First-principles data

| formula | space group | measured | theory | remark | result |
|---|---|---|---|---|---|
| triclinic Na3Y3Se2S4 | P-1 | - | SevenNet-0 (machine-learned potential) | - | isotropic shear modulus μ (Hill approximation) 22.52 GPa; VRH Young's modulus 57.29 GPa; highest phonon frequency at q = 0 for the cell used in the calculation 248.2 cm-1; mixing energy relative to NaYS2 and NaYSe2 in the R-3m structure 3.866 meV/atom; Hill-averaged Poisson ratio 0.272; polycrystalline longitudinal sound velocity 4.486 km/s |
| Ga2TeSe | P3m1 | - | PET-OMat-S+D3(BJ) (machine-learned potential) | - | isotropic shear modulus μ (Hill approximation) 17.80 GPa; VRH Young's modulus 44.20 GPa; elastic tensor component C11 78.63 GPa; elastic tensor component C12 21.80 GPa; elastic tensor component C13 9.98 GPa; elastic tensor component C33 36.90 GPa |
| zinc blende GaSb | - | shear modulus 34.2 GPa (isotropic average of measured elastic constants), Young's modulus 88 GPa (zincblende, isotropic polycrystal average), C11 88.3 GPa (300 K), C12 40.3 GPa (cubic), C44 44.4 GPa, Poisson's ratio 0.3 (sphalerite) | PET-OMat-S (machine-learned potential) | - | isotropic shear modulus μ (Hill approximation) 30.34 GPa; VRH Young's modulus 74.53 GPa; elastic tensor component C11 74.56 GPa; elastic tensor component C12 31.29 GPa; elastic tensor component C44 38.06 GPa; Hill-averaged Poisson ratio 0.228 |
| monoclinic CdZn5Te2SSe3 | Cm | - | PET-OMAD-S (machine-learned potential) | - | isotropic shear modulus μ (Hill approximation) 23.82 GPa; VRH Young's modulus 62.66 GPa; highest phonon frequency at q = 0 for the cell used in the calculation 288.1 cm-1; mixing energy relative to CdZn5S3Se3 and CdZn5Te3Se3 in the Cm structure 5.661 meV/atom; Hill-averaged Poisson ratio 0.315; polycrystalline longitudinal sound velocity 4.031 km/s |
| Co4SiGe3 | R3 | - | r²SCAN | doubtful | isotropic shear modulus μ (Hill approximation) 95.20 GPa; VRH Young's modulus 244.7 GPa; Hill-averaged Poisson ratio 0.285; polycrystalline longitudinal sound velocity 6.067 km/s; polycrystalline shear wave velocity 3.327 km/s; θD from the mean sound velocity 487.5 K |
| CdO | Fm-3m | - | r²SCAN | - | isotropic shear modulus μ (Hill approximation) 52.69 GPa; VRH Young's modulus 141.3 GPa; elastic tensor component C11 222.5 GPa; elastic tensor component C12 111.2 GPa; elastic tensor component C44 50.81 GPa; Hill-averaged Poisson ratio 0.341 |
| monoclinic BeZnSTe | Cm | - | PET-OMat-S (machine-learned potential) | - | isotropic shear modulus μ (Hill approximation) 36.42 GPa; VRH Young's modulus 90.87 GPa; Hill-averaged Poisson ratio 0.247; polycrystalline longitudinal sound velocity 4.861 km/s; polycrystalline shear wave velocity 2.816 km/s; θD from the mean sound velocity 336.4 K |
| cubic Cd3HgS4 | P-43m | - | GGA-PBE | - | isotropic shear modulus μ (Hill approximation) 16.93 GPa; VRH Young's modulus 46.56 GPa; mixing energy relative to HgS and CdS in the F-43m structure -1.120 meV/atom; polycrystalline shear wave velocity 1.778 km/s; θD from the mean sound velocity 202.1 K |
| In2Ga4P3As3 | P1 | - | PET-OMat-S (machine-learned potential) | - | isotropic shear modulus μ (Hill approximation) 36.08 GPa; VRH Young's modulus 90.43 GPa; Hill-averaged Poisson ratio 0.253; Vickers hardness HV from an empirical formula 5.449 GPa; polycrystalline longitudinal sound velocity 4.794 km/s; polycrystalline shear wave velocity 2.756 km/s |
| rhombohedral Mg2SnSiO6 | R3 | - | rigid-ion Morse (force field) | - | isotropic shear modulus μ (Hill approximation) 74.29 GPa; VRH Young's modulus 193.5 GPa; highest phonon frequency at q = 0 for the cell used in the calculation 830.1 cm-1; Hill-averaged Poisson ratio 0.302; polycrystalline longitudinal sound velocity 7.477 km/s; polycrystalline shear wave velocity 3.980 km/s |
| cubic RbBiO3 | Pm-3m | - | MACE-MPA-0 (machine-learned potential) | - | isotropic shear modulus μ (Hill approximation) 46.59 GPa; VRH Young's modulus 114.7 GPa; elastic tensor component C11 155.0 GPa; elastic tensor component C12 29.01 GPa; elastic tensor component C44 38.02 GPa; Hill-averaged Poisson ratio 0.231 |
| CdMg3S2Se2 | Cmm2 | - | PET-OMat-S (machine-learned potential) | - | isotropic shear modulus μ (Hill approximation) 16.90 GPa; VRH Young's modulus 45.45 GPa; highest phonon frequency at q = 0 for the cell used in the calculation 311.5 cm-1; Hill-averaged Poisson ratio 0.345; polycrystalline longitudinal sound velocity 4.655 km/s; polycrystalline shear wave velocity 2.265 km/s |